Calculated properties

LiCu2O2 in Pnma was studied in DFT-r2SCAN, where its calculated band gap equals 0.74 eV.
ZrNCl in R3̄m was studied in DFT-HSE06, where its calculated band gap equals 2.73 eV. As measured, it has a band gap of 3.0 eV.
Within HSE06+D3, Ag2InGaS4 in I-4 is found to have a calculated band gap of 1.93 eV.
PrCdAsO in P4/nmm was studied in HSE06+D3 (remark: 4f levels left out), where its calculated band gap equals 1.89 eV.
Within DFT-r2SCAN, the magnesium cadmium selenide Mg₄CdSe₅ in Cmc2₁ is found to have a calculated band gap of 2.80 eV.
Within DFT-HSE06, Ag2S in Cmcm is found to have a calculated band gap of 1.71 eV. Measurements on Ag2S (monoclinic, P21/c) find a band gap of 1.0 eV.
Within DFT-r2SCAN, the Ta-Pd-Cu compound TaPd₂Cu in Pmmn is found to have a calculated band gap of 0.00 eV.
Within r2SCAN+rVV10, Ag₁₂Zn₁₂In₁₁IrSe₃₆ in P1 is found to have a calculated band gap of 0.33 eV.